Hf2Zr4TiVN4 in Imm2 was studied in r²SCAN+SOC, where its DOS within ~0.4 eV of EF equals 0.479 states/eV per atom.
Within PBEsol, ZrVCo in Imma is found to have a DOS within ~0.4 eV of EF of 1.109 states/eV per atom, a modulus of rigidity (Hill average) of 60.09 GPa, a Young's modulus (Voigt–Reuss–Hill average) of 162.3 GPa, an ω_max(Γ) of the simulation cell of 304.3 cm^-1, an isotropic Poisson ratio (VRH) of 0.351 and an aggregate compressional wave velocity VP of 5.847 km s⁻¹.
Ag2ZnGa in Fmmm was studied in rev-vdW-DF2, where its DOS within ~0.4 eV of EF equals 0.293 states/eV per atom.
perovskite YRuO3 was studied in r²SCAN, where its DOS within ~0.4 eV of EF equals 0.356 states/eV per atom, its spin polarization near the Fermi level equals -73.88 %, its modulus of rigidity (Hill average) equals 69.57 GPa, its Young's modulus (Voigt–Reuss–Hill average) equals 187.3 GPa, its largest local spin magnetic moment μ_spin equals 0.671 μ_B and its isotropic Poisson ratio (VRH) equals 0.346. As measured, it has an ordered moment of 0.33 μB (for Ru, 1.7 K, neutron powder diffraction).
MnSn2 in I4/mcm was studied in PBEsol, where its DOS within ~0.4 eV of EF equals 0.617 states/eV per atom, its spin polarization near the Fermi level equals -27.83 % and its largest local spin magnetic moment μ_spin equals 2.244 μ_B. When it is measured, the ordered moment is 2.33 μB (for Mn).
Pd3InSn2 in Cmmm was studied in HISS, where its DOS within ~0.4 eV of EF equals 0.221 states/eV per atom.
Within LDA (VWN), NiRhSi4 in P4/mmm (remark: doubtful) is found to have a DOS within ~0.4 eV of EF of 0.241 states/eV per atom.
Within r²SCAN, Co4AlIn2Ge in Pmmm is found to have a DOS within ~0.4 eV of EF of 0.506 states/eV per atom, a spin polarization near the Fermi level of -11.58 % and a largest local spin magnetic moment μ_spin of 0.909 μ_B.
Within PBEsol, V in Im-3m is found to have a DOS within ~0.4 eV of EF of 1.637 states/eV per atom.
Ca5Mg in P4/mmm was studied in PBEsol, where its DOS within ~0.4 eV of EF equals 1.115 states/eV per atom.
IrRu in C2/m was studied in TM, where its DOS within ~0.4 eV of EF equals 0.961 states/eV per atom and its alloy formation energy referenced to the P63/mmc phases of ruthenium and iridium equals -78.31 meV/atom.
Ca3In6BiSb2 in C2/m was studied in r²SCAN, where its DOS within ~0.4 eV of EF equals 0.401 states/eV per atom and its excess enthalpy over a mechanical mixture of P4/mmm CaIn2Bi and P4/mmm CaIn2Sb equals 0.384 meV/atom.
Nb4Pt in Fmmm was studied in r²SCAN, where its DOS within ~0.4 eV of EF equals 0.988 states/eV per atom.
Within OFR2, LaTa2Ir2 in Fmmm is found to have a DOS within ~0.4 eV of EF of 0.601 states/eV per atom.
MgPd2O3 in Immm was studied in PBEsol, where its DOS within ~0.4 eV of EF equals 0.483 states/eV per atom, its modulus of rigidity (Hill average) equals 26.45 GPa, its Young's modulus (Voigt–Reuss–Hill average) equals 75.67 GPa, its ω_max(Γ) of the simulation cell equals 435.7 cm^-1, its isotropic Poisson ratio (VRH) equals 0.430 and its aggregate compressional wave velocity VP equals 5.389 km s⁻¹.
Within LDA, Zr3Pt6Fe2Co in C2/m is found to have a DOS within ~0.4 eV of EF of 0.711 states/eV per atom, a spin polarization near the Fermi level of -65.74 % and a largest local spin magnetic moment μ_spin of 1.937 μ_B.
PtTe2 in P-3m1 was studied in rev-vdW-DF2, where its DOS within ~0.4 eV of EF equals 0.417 states/eV per atom and its ω_max(Γ) of the simulation cell equals 166.0 cm^-1.
BaAlP2O8 in P-3m1 was studied in PBEsol, where its DOS within ~0.4 eV of EF equals 0.501 states/eV per atom.
Within optB88-vdW, Ni3Ag in C2/m is found to have a DOS within ~0.4 eV of EF of 1.343 states/eV per atom, a spin polarization near the Fermi level of -58.88 % and a largest local spin magnetic moment μ_spin of 0.655 μ_B.
ordered In0.5Ga0.5As in P4/nmm was studied in HISS (remark: doubtful), where its DOS within ~0.4 eV of EF equals 0.300 states/eV per atom.
Sr3Ca3CoCu2Al3 in Cm was studied in SG4, where its DOS within ~0.4 eV of EF equals 0.888 states/eV per atom.
Sc8Zr2ZnHg in I4/mmm (+1% uniaxial strain along [110]) was studied in PBEsol, where its DOS within ~0.4 eV of EF equals 1.359 states/eV per atom, its total energy per atom referenced to zero strain equals 0.536 meV/atom and its uniaxial stress (+ tensile, − compressive) equals 0.701 GPa.
Within r²SCAN, BaInAu2Zn2 in C2/m is found to have a DOS within ~0.4 eV of EF of 0.408 states/eV per atom and an ω_max(Γ) of the simulation cell of 175.8 cm^-1.
Within HSE03, CdCu2O3 in Pmmn (remark: doubtful: a missing or small moment may come from starting with too little spin, or none) is found to have a DOS within ~0.4 eV of EF of 0.225 states/eV per atom.
Within rev-vdW-DF2, Ru3InSiGe in I4/mmm is found to have a DOS within ~0.4 eV of EF of 0.482 states/eV per atom.
Within r²SCAN, Y5ScSe3S3 in Cm is found to have a DOS within ~0.4 eV of EF of 0.248 states/eV per atom, an ω_max(Γ) of the simulation cell of 329.2 cm^-1 and an excess enthalpy over a mechanical mixture of R3m Sc2SeS and R3m Y2SeS of 18.39 meV/atom.
Within HSE06, HfMoGe in Pnma (+3% biaxial strain in the (100) plane) is found to have a DOS within ~0.4 eV of EF of 0.339 states/eV per atom, a total energy per atom referenced to zero strain of 28.91 meV/atom and a half-trace of the in-plane stress tensor (compression negative) of 8.784 GPa.
ordered PtSi0.25Ge0.75 in Pm was studied in r²SCAN, where its DOS within ~0.4 eV of EF equals 0.249 states/eV per atom, its ω_max(Γ) of the simulation cell equals 376.2 cm^-1 and its excess enthalpy over a mechanical mixture of Pnma PtSi and Pnma PtGe equals 3.347 meV/atom.
Within optB88-vdW, Ta2Nb2Pt in Cm is found to have a DOS within ~0.4 eV of EF of 0.870 states/eV per atom.
Within BEEF-vdW, Sc3Co6ZnIn2 in C2/m is found to have a DOS within ~0.4 eV of EF of 0.857 states/eV per atom.
ZrRhSi in Pnma was studied in r²SCAN, where its DOS within ~0.4 eV of EF equals 0.607 states/eV per atom, its modulus of rigidity (Hill average) equals 104.1 GPa, its Young's modulus (Voigt–Reuss–Hill average) equals 264.5 GPa, its isotropic Poisson ratio (VRH) equals 0.270, its aggregate compressional wave velocity VP equals 6.558 km s⁻¹ and its polycrystalline transverse sound velocity equals 3.682 km s⁻¹.
Within PBEsol, Zn4OTe2S in P-42m is found to have a DOS within ~0.4 eV of EF of 0.151 states/eV per atom and an excess enthalpy over a mechanical mixture of P-43m Zn4OS3 and P-43m Zn4OTe3 of 42.81 meV/atom.